Simulation summary

hexagonal close-packed Re was studied in rev-vdW-DF2, where its volume per atom equals 15 A^3/atom. In experiments on it, the volume is 14.71 Å³/atom (diffraction).
Within DFT (PBEsol), breithauptite (NiSb) (at a pressure of 10 GPa) is found to have a volume per atom of 16 A^3/atom. Experimentally, NiSb (P63/mmc) at ambient pressure has a volume of 17.22 Å³/atom (diffraction).
Within DFT-LDA, rhombohedral Sb in R-3m is found to have a volume per atom of 30 A^3/atom. As measured, Sb (R-3m) has a volume of 29.99 Å³/atom (78 K, diffraction).
L12 LuAl$_{3}$ was studied in PW91, where its volume per atom equals 18 A^3/atom.
Within r2SCAN meta-GGA, BaAlGeH in P3m1 is found to have a volume per atom of 22 A^3/atom. Measurements on BaAlGeH (P3m1) find a volume of 21.32 Å³/atom (300 K, diffraction).
Within PET-OMAD-S (machine-learned potential), Rb$_{2}$PbCl$_{6}$ in Fm$\bar{3}$m is found to have a volume per atom of 30 A^3/atom. Measurements on Rb2PbCl6 (Fm-3m) find a volume of 29.63 Å³/atom (diffraction).
rock salt BaS was studied in DFT (PBE), where its volume per atom equals 33 A^3/atom. Measurements on it find a volume of 32.58 Å³/atom (diffraction).
half-Heusler LiZnAs in F$\bar{4}$3m was studied in TPSS, where its volume per atom equals 17 A^3/atom.
β-LiAl in Fd$\bar{3}$m was studied in r2SCAN meta-GGA, where its volume per atom equals 16 A^3/atom.
half-Heusler TiPtGe in F$\bar{4}$3m was studied in LAK, where its volume per atom equals 18 A^3/atom.
delafossite AgInO$_{2}$ in R$\bar{3}$m was studied in PBE+U, where its volume per atom equals 16 A^3/atom. Experimentally, it has a volume of 14.63 Å³/atom (diffraction).
Within DFT (PBEsol), LaSn$_{2}$Pb in P4/mmm is found to have a volume per atom of 27 A^3/atom.
3C-SiC in F-43m (-1.6% uniaxial strain along [110]) was studied in MACE-MPA-0 (machine-learned potential), where its volume per atom equals 10 A^3/atom. In the lab, unstrained SiC (F-43m) shows a volume of 10.35 Å³/atom (diffraction).
LiMgN in F-43m was studied in PET-OMAD-S (machine-learned potential), where its volume per atom equals 10 A^3/atom.
Within PET-OMAD-S (machine-learned potential), NbIn in Pm$\bar{3}$m is found to have a volume per atom of 19 A^3/atom.
ordered Si$_{0.5}$Ge$_{0.5}$ in Imm2 was studied in DFT (PBE), where its volume per atom equals 23 A^3/atom.
ordered LiBr$_{0.25}$Cl$_{0.75}$ in Pm$\bar{3}$m was studied in DFT (PBE), where its volume per atom equals 18 A^3/atom.
Ag$_{2}$Sn in R$\bar{3}$m was studied in MACE-MPA-0 (machine-learned potential), where its volume per atom equals 21 A^3/atom.
Within SevenNet-0 (machine-learned potential), CsAu in Pm$\bar{3}$m is found to have a volume per atom of 42 A^3/atom. When CsAu (Pm-3m) is measured, the volume is 38.71 Å³/atom (diffraction).
WMoCAl in P3m1 was studied in DFT (PBEsol), where its volume per atom equals 13 A^3/atom.
Within DFT (PBEsol), Li$_{5}$Sn$_{2}$ in R$\bar{3}$m is found to have a volume per atom of 18 A^3/atom. As measured, it has a volume of 18.37 Å³/atom (diffraction).
zinc blende BP in F$\bar{4}$3m ([001] axis strained uniaxially by +1.6%) was studied in DFT (PBEsol), where its volume per atom equals 12 A^3/atom. Experimentally, unstrained BP (F-43m) has a volume of 11.77 Å³/atom (diffraction).
Cs$_{2}$AuSbCl$_{6}$ in Fm$\bar{3}$m was studied in r2SCAN meta-GGA, where its volume per atom equals 30 A^3/atom.
Within DFT (PBEsol), HfTiSi in R3m is found to have a volume per atom of 19 A^3/atom.
rock salt SrS was studied in DFT-LDA, where its volume per atom equals 26 A^3/atom. As measured, it has a volume of 27.27 Å³/atom (diffraction).
Rb$_{2}$PdF$_{6}$ in Fm$\bar{3}$m was studied in r2SCAN meta-GGA, where its volume per atom equals 17 A^3/atom. As measured, it has a volume of 17.48 Å³/atom (diffraction).
Within r2SCAN meta-GGA, Be in P6$_{3}$/mmc (under biaxial strain of -1.5% in the (10$\bar{1}$0) plane) is found to have a volume per atom of 8 A^3/atom. Experimentally, unstrained Be (P63/mmc) has a volume of 8.11 Å³/atom (diffraction).
Within DFT (PBEsol), Zr$_{2}$RuSi in P6$_{3}$/mmc is found to have a volume per atom of 18 A^3/atom.
Within DFT (PBEsol), B2 W$_{0.5}$Mo$_{0.5}$ in Pm$\bar{3}$m is found to have a volume per atom of 15 A^3/atom.
CaF$_{2}$ in Fm$\bar{3}$m (at a pressure of 16 GPa) was studied in LAK, where its volume per atom equals 12 A^3/atom. Experiment gives CaF2 (Fm-3m) at ambient pressure a volume of 13.59 Å³/atom (298 K, diffraction).
Within vdW-DF-C09, Mo in Im$\bar{3}$m (at a pressure of 7.5 GPa) is found to have a volume per atom of 15 A^3/atom. Experimentally, Mo (Im-3m) at ambient pressure has a volume of 15.58 Å³/atom (diffraction).
ordered Al$_{0.5}$Ga$_{0.5}$Sb in P$\bar{4}$m2 was studied in r2SCAN meta-GGA, where its volume per atom equals 29 A^3/atom.